First-principles data

formula & symmetry & case & functional & remark & result & experiment \\
\hline
ZrZnCe₂O₆ & Fm3̄m & - & HSE & - & largest spin moment on one atom 0.984 μB & - \\
Sr2LaRuO6 & R-3 & - & GGA-PBEsol & - & largest spin moment on one atom 1.780 μB & - \\
Ni₆TlYO₈ & Pm3̄ & - & PBE+U & - & largest spin moment on one atom 1.550 μB & - \\
Sn₁₄Pb₄Ni₆Eu₅ & F4̄3m & - & PBE+U & - & largest spin moment on one atom 6.730 μB & - \\
Sr2HfRuO6 & P4/mmm & - & HSE & - & largest spin moment on one atom 0.606 μB & - \\
Li2FeCr3O8 & Cc & - & PBE+U & - & largest spin moment on one atom 4.290 μB & - \\
Mn₂AlAgO₆ & P4/mmm & - & GGA-PBEsol & - & largest spin moment on one atom 2.734 μB & - \\
Cu₃MnNa₄F₁₂ & Im3̄m & - & PBE+U & - & largest spin moment on one atom 4.450 μB & - \\
CrTaN2 & R-3m & - & HSE & - & largest spin moment on one atom 2.223 μB & - \\
perovskite TiFeO3 & Pnma & -1% biaxial strain in the (100) plane & GGA-PBEsol & not the ground state & largest spin moment on one atom 3.582 μB; energy relative to the unstrained cell 1.817 meV/atom; mean in-plane stress, positive in tension -2.637 GPa & unstrained TiFeO3 (ilmenite, R-3): ordered moment 4 μB (for Fe) \\
Ga₈Ni₃Y₃ & Cm & - & GGA-PBE & - & largest spin moment on one atom 0.000 μB & - \\
RbNiCl3 & P63/mmc & +1% uniaxial strain along [0001] & GGA-PBE & - & largest spin moment on one atom 1.489 μB; energy relative to the unstrained cell 0.240 meV/atom; uniaxial stress, positive in tension 0.469 GPa & unstrained RbNiCl3 (P63/mmc): ordered moment 1.2 μB (for Ni, neutron diffraction) \\
Ti₂NbHfO₈ & Cmm2 & +4.5% shear strain between [100] and [001] & r²SCAN+D3(BJ)-ATM & - & largest spin moment on one atom 0.310 μB & - \\
Co₄Sc₅Si₆ & Immm & - & GGA-PBE & - & largest spin moment on one atom 0.000 μB & - \\
Ni₂Rb₃KO₄ & Amm2 & -2.4% biaxial strain in the (001) plane & r²SCAN & - & largest spin moment on one atom 1.280 μB & - \\
iron borate & R3̄c & on the lattice of ScBO3 & HSEsol & - & largest spin moment on one atom 4.179 μB & unstrained FeBO3 (R-3c): ordered moment 4.7 μB (for Fe, 77 K) \\
nickel gallate & R3m & +2.25% uniaxial strain along [0001] & PBE+U & - & largest spin moment on one atom 1.793 μB & - \\
α-cobalt sulfate & - & - & RPBE & - & largest spin moment on one atom 2.576 μB & ordered moment 3.3 μB (α, for Co, 4.2 K) \\
VNbO4 & I-4m2 & spins alternating (101) planes & GGA-PBE & - & largest spin moment on one atom 1.292 μB & - \\
Cr₇NaO₁₂ & Im3̄ & - & r²SCAN & - & largest spin moment on one atom 2.990 μB & - \\
CsMn2P6O18 & P-1 & - & r²SCAN & - & largest spin moment on one atom 4.540 μB & - \\
NiPbCl₄ & C2/m & -4.5% biaxial strain in the (100) plane & GGA-PBE & - & largest spin moment on one atom 1.464 μB & - \\
NiNaCsO₂ & C2/m & - & PBE+U & - & largest spin moment on one atom 1.600 μB & - \\
beta-Mn2V2O7 & C2/m & +3% biaxial strain in the (100) plane & r²SCAN & - & largest spin moment on one atom 4.387 μB; energy relative to the unstrained cell 11.12 meV/atom; mean in-plane stress, positive in tension 4.877 GPa & unstrained Mn2V2O7 (alpha, triclinic, P-1): ordered moment 5.19 μB (single crystal, for Mn, 4 K, single-crystal neutron diffraction refinement) \\
Co₃Fe₄YO₁₂ & Im3̄ & - & r²SCAN & - & largest spin moment on one atom 4.060 μB & - \\
VMgO₃ & Cmcm & - & r²SCAN & - & largest spin moment on one atom 1.025 μB & - \\
Pb2TiTaO6 & P4/mmm & +1% uniaxial strain along [100] & DFT-LDA & doubtful & largest spin moment on one atom 0.001 μB & - \\
Tl6VO5 & I4mm & - & PBE+U & - & largest spin moment on one atom 0.970 μB & - \\
CeAuSb2 & P4/nmm & - & SCAN & - & largest spin moment on one atom 0.525 μB & ordered moment 1.8 μB (single crystal, for Ce, 2 K, neutron diffraction) \\
FeAgSiO₄ & Pnma & - & r²SCAN & - & largest spin moment on one atom 4.110 μB & - \\
LiLuCr2O6 & Pmn21 & - & PBE+U & - & largest spin moment on one atom 2.200 μB & - \\
Co₂K₂Cs₂O₅ & P2₁/c & - & r²SCAN & - & largest spin moment on one atom 2.770 μB & - \\